Calculated properties

GGA-PBE predicts that cubic rubidium lead iodide [Pm-3m, No. 221] has a lowest optical phonon at the zone centre (negative if imaginary) of -29.96 cm⁻¹ and a birefringence (extraordinary less ordinary index) of 0.000. r2SCAN meta-GGA predicts that TaNbCN [P4/mmm, No. 123] has an energy of formation of -0.9 eV per atom. SevenNet-0 (machine-learned potential) predicts that Pt2BeAg [Fm-3m, No. 225] has a volume of 15 Å³ per atom. GGA-PBE predicts that Ga2InN3 [P-3m1, No. 164] (on the lattice of Sc2InN3) has a mean distance to the nearest neighbour of 2.266 Å and a mean distance from the Ga site to its 6 nearest neighbours of 2.250 Å. GGA-PBE gives CrMoN2 [P-3m1, No. 164] (remark: doubtful) an energy of formation of -0.4 eV per atom. r2SCAN meta-GGA gives Nb4VSi [P4/mcc] (remark: doubtful: it includes the strain energy of another functional's geometry) an energy of formation of -0.1 eV per atom. rSCAN predicts that TiSn [P63/mmc, No. 194] has a calculated band gap of 0.0 eV. LDA (VWN) gives ordered MoSe1.5Te0.5 [P3m1, No. 156] (-1.5% biaxial strain in the (0001) plane) a mean electron mass of 0.47 electron masses. MACE-MPA-0 (machine-learned potential) gives nickel diarsenide [Fm-3m, No. 225] (+1.5% uniaxial strain along [110]) (remark: without LO-TO splitting) a top optical phonon of 140 cm⁻¹. HSE06 hybrid DFT predicts that Sr2ZrRuO6 [P4/mmm, No. 123] has a largest spin moment on one atom of 0.606 μB. GGA-PBEsol predicts that Cu2Hg2N [P4/mmm] (remark: doubtful: it relaxed to a cell whose proportions differ from the given one's by over 8%) has a volume of 16 Å³ per atom. PW91 gives MnFePd [I4mm, No. 107] (+3.6% shear strain between [001] and [100]) a density of states within about 0.4 eV of the Fermi level of 1.059 states/eV per atom and a largest spin moment on one atom of 3.084 μB. GGA-PBEsol gives ferroelectric lithium niobate [R3c, No. 161] (+2% uniaxial strain along [11-20], other dimensions held) a mean distance to the nearest neighbour of 1.922 Å, a shortest distance from Nb to its first shell of neighbours of 1.878 Å and a longest distance from Nb to its first shell of neighbours of 2.138 Å. SevenNet-l3i5+D3(BJ) (machine-learned potential) gives CaBaSn2O6 [P4/mmm] a volume of 14 Å³ per atom. RPBE predicts that MnP-type nickel monosilicide has a volume of 12 Å³ per atom. In experiments on it, the volume is 12.10 Å³/atom (diffraction). GGA-PBEsol gives cesium dihydrogen phosphate [P21/m, No. 11] (+3.38% shear strain between [001] and [010]) (remark: doubtful) a hole mass (harmonic mean over directions) of 5.567 m_e. GGA-PBE predicts that Si3GeSn2 [Imm2, No. 44] (+2% biaxial strain in the (001) plane, other dimensions held) has a calculated band gap of 0.0 eV. GGA-PBEsol gives Heusler MnPd2Ge an energy of formation of -0.3 eV per atom. PET-OMAD-S (machine-learned potential) predicts that K2CuAs [Cmcm, No. 63] (-0.75% biaxial strain in the (001) plane) has a volume of 27 Å³ per atom. GGA-PBE gives SrNi2As2 [I4/mmm, No. 139] (+2% biaxial strain in the (001) plane) a lowest optical phonon at the zone centre (negative if imaginary) of -39.87 cm⁻¹. r2SCAN meta-GGA gives HfTi2N3 [I4/mmm, No. 139] a density of states within about 0.2 eV of the Fermi level of 0.362 states/eV per atom. GGA-PBE predicts that Tl2MnCoBr6 [P-3m1] (+2.25% biaxial strain in the (0001) plane) has a density of states within about 0.2 eV of the Fermi level of 0.685 states/eV per atom, a largest spin moment on one atom of 4.253 μB, an energy relative to the unstrained cell of 2.094 meV/atom and a mean in-plane stress, positive in tension of 0.495 GPa. MACE-MPA-0 (machine-learned potential) gives lithium indium telluride [R3m, No. 160] (remark: without LO-TO splitting) a top optical phonon of 374 cm⁻¹. GLLB-SC gives Sn2GeSeTe2 [P3m1, No. 156] (+0.5% biaxial strain in the (0001) plane) a hole mass (harmonic mean over directions) of 0.086 m_e. MACE-MPA-0 (machine-learned potential) predicts that KNbO3 [Pm-3m] (-2% biaxial strain in the (001) plane) (remark: without LO-TO splitting) has a top optical phonon of 500 cm⁻¹. Experimentally, unstrained KNbO3 (cubic, Pm-3m) has a highest zone-centre phonon of 815 cm⁻¹ (1180 K, LO3 mode, IR reflectance). rSCAN predicts that Sr4MoWCr2O12 [I4/mmm] (remark: not the ground state; doubtful) has a density of states within about 0.4 eV of the Fermi level of 0.183 states/eV per atom, a spin polarisation near the Fermi level of -53.51 % and a largest spin moment on one atom of 2.680 μB. DFT-LDA gives BaSn2Bi2 [P-3m1, No. 164] a lowest optical phonon at the zone centre (negative if imaginary) of 31.93 cm⁻¹. GGA-PBE predicts that YGa3O6 [R3, No. 146] (-2% biaxial strain in the (0001) plane) has an energy relative to the unstrained cell of 10.65 meV/atom and a mean in-plane stress, positive in tension of -7.850 GPa. r²SCAN+rVV10 gives LiPbN [P42/mmc, No. 131] (remark: doubtful: it includes the strain energy of another functional's geometry) an energy of formation of 0.1 eV per atom. PBE+U gives monoclinic Li2MnO3 (+0.8% uniaxial strain along [010]) a net moment of 0.0 μB per atom. EAM (force field) predicts that CoAg [P-6m2, No. 187] has a lowest optical phonon at the zone centre (negative if imaginary) of 107.3 cm⁻¹. GW (G0W0 from PBE) gives c-boron nitride a calculated smallest direct gap of 10.89 eV. Experiment gives BN (hexagonal (layered), P63/mmc) a smallest direct gap of 6.42 eV (film, 300 K, photocurrent excitation spectroscopy).